Simulation summary

formula & space group & method & remark & result & experiment \\
\hline
AgRuF7 & Imma & r2SCAN+rVV10 & - & mean atomic volume 15.3 Å³ per atom & AgRuF7 (P21/c): volume = 14.41 Å³/atom (diffraction) \\
low-temperature 2H-BaMnO₃ & - & r2SCAN+U & - & net magnetic moment μ 0.00 Bohr magnetons per atom & - \\
BaClInS₂ & C222₁ & r2SCAN+rVV10 & - & calculated Eg (direct) 2.68 eV & - \\
Sc16Ge7C6 & P-4 & the learned potential PET-MAD, at its own relaxed structure and not DFT's & - & mean atomic volume of the MLFF-optimized structure 16.79 Å³ per atom; ML-potential energy of formation for structures optimised with the same potential -0.671 eV atom⁻¹; formation energy with respect to competing phases, with relaxations and energies from the same ML interatomic potential 186 meV atom⁻¹ & - \\
Ag₂Br₆Ge & R-3 & r2SCAN+rVV10 & - & mean atomic volume 26.5 Å³ per atom & - \\
Cu₄La₁₃Mg₄Sm₃ & R3m & PBEsol & 4f moments left out & net magnetic moment μ 0.00 Bohr magnetons per atom & - \\
Au₅Pt₁₇Sr₃ & R3m & r²SCAN & - & mean atomic volume 18.6 Å³ per atom & - \\
Fe₄Hf₃LuO₁₂ & P2₁/m & r2SCAN+U & - & ΔHf -2.83 eV atom⁻¹ & - \\